Computed values

BiFeO4 [I4_1md] by SCAN+rVV10 (remark: doubtful: a missing or small moment may come from starting with too little spin, or none) -> magnetic moment per atom 0.52 μB/atom
NbSi2C3 [P3m1] by DFT (r2SCAN) -> cell volume per atom 11.6 Å³ per atom
calcium orthostannate [Pbam], biaxial ε∥ = +1%, (100) plane by DFT-PBEsol -> calculated min. direct gap 2.811 eV; vs experimental value: unstrained Ca2SnO4 (Pbam): band gap = 5.05 eV
Ti2Si2O7 [C2/m] by PBEsol+DMFT -> long-time d-shell moment in the paramagnet (maximum over sites) 0.955 μ_B, maximum instantaneous local moment of a d shell 1.308 μ_B
Pd4Si [P4/nmm] by DFT-PBEsol -> enthalpy of formation -0.47 eV per atom
MgGa6Al [P4/mmm], at 7.5 GPa by DFT (r2SCAN) -> crystallographic density Dx 6.152 g/cm³, volume change -9.191 %
NiNa2Cl5 [I4mm] by mTASK -> magnetic moment per atom 0.12 μB/atom
Cu3KRb2Sb2 [R-3m] by HSE12 -> E_onset (α = 10 μm⁻¹) 2.520 eV, reflectance at 589 nm 26.28 %, refractive index at a wavelength of 589 nm 3.103, k (589 nm) 0.007, refractive index at a wavelength of 193 nm 1.115, k (193 nm) 1.652
MnLa2BaS5 [I4/mcm], ferromagnetic (101) planes stacked antiferromagnetically by DFT-PBEsol -> cell volume per atom 23.2 Å³ per atom; vs experimental value: MnLa2BaS5 (I4/mcm): volume = 24.40 Å³/atom (diffraction)
chromium dioxide [R3m] by rev-vdW-DF2 -> C44 10.30 GPa, Hill-averaged Poisson ratio 0.269
W2TiO8 [P-3m1] by r²SCAN+D3(BJ) -> calculated min. direct gap 2.965 eV
AuFe2Nb3 [P4/mmm] by DFT-PBEsol -> minimum optical phonon frequency ω_min at the Γ point (imaginary modes negative) 74.13 1/cm